Calculated properties

CaCdBr4 [P2/m], +3% uniaxial strain along [001], other dimensions held; PBE+D3(BJ); frequency of the lowest Γ-point optical mode (negative values denote imaginary frequencies) 46.86 cm-1; ε_∞ (isotropic average) 3.614
WMoS4, atomically thin sheet, ε = +2% along the shortest lattice translation, zero transverse strain; DFT-PBEsol; E_strained − E_unstrained 4.755 meV atom⁻¹; in-plane uniaxial stress (+ tensile, − compressive) 2.730 N/m
tetragonal AgY2Ge2 [P4/mbm, no. 127]; PET-OMat-S (machine-learned potential); formation enthalpy -0.7 eV per atom
orthorhombic GaAl3As3Sb [Ima2, no. 46]; DFT-r2SCAN (remark: doubtful: it includes the strain energy of another functional's geometry); formation enthalpy -0.5 eV per atom
monoclinic Na2LaLuS4 [C2/m, no. 12]; DFT-r2SCAN (remark: doubtful); conduction-band effective mass 0.62 m₀
1T-platinum diselenide; DFT (LDA); average volume per atom 19 Å³ per atom; vs experiment: volume = 20.18 Å³/atom (diffraction)
orthorhombic barium metasilicate [Amm2, no. 38]; RPBE; formation enthalpy -2.5 eV per atom; vs experiment: BaSiO3 (P212121): formation enthalpy = -1623.6 kJ/mol (298 K)
Ta2NbVO10 [Pm], +1% biaxial strain in the (100) plane; DFT-PBE; average volume per atom 14 Å³ per atom
trigonal HgCdSTe [P3m1, no. 156]; Stillinger-Weber (force field); bulk modulus B_0 51 GPa
orthorhombic TiTa2Si6 [C222, no. 21], -3% strain applied along the [010] axis; DFT-PBE; density of states within about 0.2 eV of the Fermi energy 0.235 states/eV per atom; E_strained − E_unstrained 15.22 meV atom⁻¹; applied uniaxial stress (σ > 0 for tension) -11.50 GPa
SnHfO4 [Cmmm], on the lattice of SnGeO4; DFT-r2SCAN; calculated band gap 4.0 eV
trigonal GaAl4BN6 [P3m1, no. 156]; DFT-PBEsol; hole effective mass (harmonic mean over directions) 0.837 m₀
rhombohedral SrAl2PbO6 [R32, no. 155], 12 GPa; PET-OMAD-S (machine-learned potential); average volume per atom 10 Å³ per atom
monoclinic Pb4S2TeSe [Pm, no. 6]; rVV10 (remark: doubtful: the result may have an error that comes from the set-up or the analysis); average first-shell bond length around the Pb site 3.051 angstrom
In2SeS, atomically thin sheet; MACE-MPA-0 (machine-learned potential); frequency of the lowest Γ-point optical mode (negative values denote imaginary frequencies) 43.97 cm-1
tetragonal Ga3AlP4 [P-4m2, no. 115], lattice fixed to that of Ga3AlAs4; PET-MAD-S 1.6 (machine-learned potential); bulk modulus B_0 49 GPa